rhombohedral ordered Sc$_{0.5}$Ga$_{0.5}$N (No. 166) was studied in rev-vdW-DF2, where its elastic constant C13 equals 92.67 GPa, its elastic constant C33 equals 406.1 GPa, its elastic constant C44 equals 76.99 GPa, its Poisson's ratio (Hill average) equals 0.294, its longitudinal speed of sound in a polycrystal equals 7.719 km/s and its transverse speed of sound in a polycrystal equals 4.168 km/s. monoclinic TaIrO$_4$ (No. 14) was studied in GGA-PBEsol, where its formation energy equals -1.80 eV/atom. Within PBE+D3, rutile tin dioxide (No. 136) (under biaxial strain of +3% in the (001) plane) is found to have a volume of 13.2 Å³/atom. In experiments on unstrained SnO2 (P42/mnm), the volume is 11.92 Å³/atom (diffraction). Within SCAN, BaSrHf2O6 (P4/mmm) (P4/mmm order with 67% unlike pairs) (remark: doubtful: it includes the strain energy of another functional's geometry) is found to have an energy relative to the Fm-3m order of -2.192 meV/atom. Within HSE, cubic Ba$_2$ZnSO$_6$ (No. 225) is found to have a theoretical smallest direct gap of 1.172 eV. Within GGA-PBE, CuPd2AuSn2 (P-3m1) (at 2.5 GPa) is found to have a volume of 17.3 Å³/atom. tetragonal Ca$_2$ZrSnO$_6$ (No. 123) was studied in HSE06@PBE, where its theoretical smallest direct gap equals 5.545 eV. Within GGA-PBE, rutile-type iron(II) fluoride is found to have a volume of 12.5 Å³/atom. Experiment gives it a volume of 12.16 Å³/atom (diffraction).